Computed values

cubic IrCu(111) surface (Fd-3m), sites: 1; RPA, on RPBE's structures; adsorption energy of H2O in the RPA -0.52 eV; adsorption energy of NH3 in the RPA -1.12 eV; adsorption energy of H2O less that of NH3 in the RPA 0.60 eV
trigonal Ni₃Pt₁₃Cu₂ (P-31m); r2SCAN; volume 14.3 Å³ per atom
tetragonal TaGaAs (I4/mmm); r2SCAN; calculated band gap 0.00 eV
tetragonal RbBa₂Sr₂Ca₂H₅S₄ (I4/mmm); HSE06; calculated least direct gap 3.65 eV
half-Heusler TaIrGe; DD-RSH-CAM with spin-orbit coupling; calculated band gap 1.39 eV; vs measured: band gap = 1.64 eV (cubic half-Heusler (LiAlSi-type), ceramic, 300 K, UV-vis diffuse reflectance)
tetragonal ZrAl₂Ge(110) surface (I4/mmm); r2SCAN; surface energy 1.29 J/m²
tetragonal Ba₂CuUO₆ (I4/m); r2SCAN; magnetic moment 0.00 μB per atom
tetragonal MgFeIr(001) surface (P4/nmm); r2SCAN; surface energy 0.61 J/m²
rhombohedral LiInO₂ (R-3m), hydrogen interstitial (Hᵢ); a hydrogen-like model (on r²SCAN's band mass) (remark: a hydrogen-like estimate); defect's donor level, below the conduction-band bottom 0.01 eV; defect's deepest level, from the nearer band edge 0.01 eV
hexagonal Th₃Ni₁₃B₂ (P6/mmm); r2SCAN; bulk modulus 177 GPa
monoclinic Ca₂RhNbO₆ (P2₁/c); r²SCANh; formation energy -2.71 eV per atom
trigonal CsSc₃Zr₂N₆ (P-3m1); r2SCAN; magnetic moment 0.00 μB per atom
InAlSe2 (C2/c); r2SCAN; bulk modulus 19 GPa
orthorhombic Cu₂MoO₄ (Fddd); HSE06; calculated least direct gap 2.55 eV; calculated band gap with spin-orbit coupling 2.53 eV
Rb4La4Ta6ReSbO28 (Cm); r²SCANh; calculated band gap with spin-orbit coupling 1.64 eV; density 6.80 g/cm³; energy above competing phases 44 meV/atom
triclinic Ag₂ZnBe₃Al₂Te₈ (P1); r²SCAN+rVV10; formation energy -0.41 eV per atom
orthorhombic YScO₃(112) surface (Pnma); r2SCAN; ionization energy 6.41 eV
orthorhombic Y₂Ge₃Cl (Cmcm); r²SCAN+rVV10; density 5.65 g/cm³; energy above competing phases 47 meV/atom; cohesive energy 4.85 eV/atom; states at Fermi level 0.22 per eV per atom
Zr8Si7Te9 (P-4m2); r²SCAN+rVV10; shear modulus 40 GPa; Young's modulus 96 GPa
Ga3BN4 (Cm); r²SCAN+rVV10; density 5.80 g/cm³; energy above competing phases 259 meV/atom; cohesive energy 4.95 eV/atom
hexagonal Sc₃Mo₂Tl₂B₈ (P-6m2); r2SCAN; volume 12.0 Å³ per atom
tetragonal Ba₄Hf₂TaO₁₀ (I4/mmm); r2SCAN; density 8.02 g/cm³; energy above competing phases 25 meV/atom; cohesive energy 6.77 eV/atom; states at Fermi level 0.16 per eV per atom
monoclinic MnGa₁₅As₁₅Se(110) surface (Cm); r2SCAN; surface energy 0.68 J/m²
hexagonal CaNi₅ (P6/mmm); r2SCAN; shear modulus 71 GPa; Young's modulus 183 GPa
trigonal CsMg₆Hf₁₁Cd₃ZnB₃₀ (P31m); r2SCAN; density 7.19 g/cm³; energy above competing phases 58 meV/atom; cohesive energy 5.90 eV/atom; states at Fermi level 0.14 per eV per atom
tetragonal Mg₅Pd₆Bi(001) surface (P4/mmm); r2SCAN; surface energy 0.61 J/m²
cubic Mn₂TaAl (Fm-3m); r2SCAN; largest atomic moment 2.95 μB; magnetisation 0.92 T; size of the spin polarisation at Fermi level 9 %; lead of parallel spins over the best other order 105 meV per magnetic atom
cubic Na₃Ba₂Th₃F₁₈(310) surface (Im-3m); r2SCAN (remark: may be polar); surface energy 0.69 J/m²
monoclinic Ti₁₉N₂₁ (Cm); r2SCAN; formation energy -1.84 eV per atom
Tl2GaAlTe4 (I-42m), (110) surface; r²SCAN+rVV10 (remark: may be polar); surface energy 0.61 J/m²
triclinic AlAsO₄ (P-1), ion: Cu, by: interstitial, directions: 1; r²SCAN (on a learned potential's structures, which DFT didn't relax again where its forces were small, with any size correction from that potential's own relaxations); migration barrier for interstitial Cu along the easiest path 2.05 eV
orthorhombic CaAl₂O₄(021) surface (Pmmn); r2SCAN; surface energy 1.35 J/m²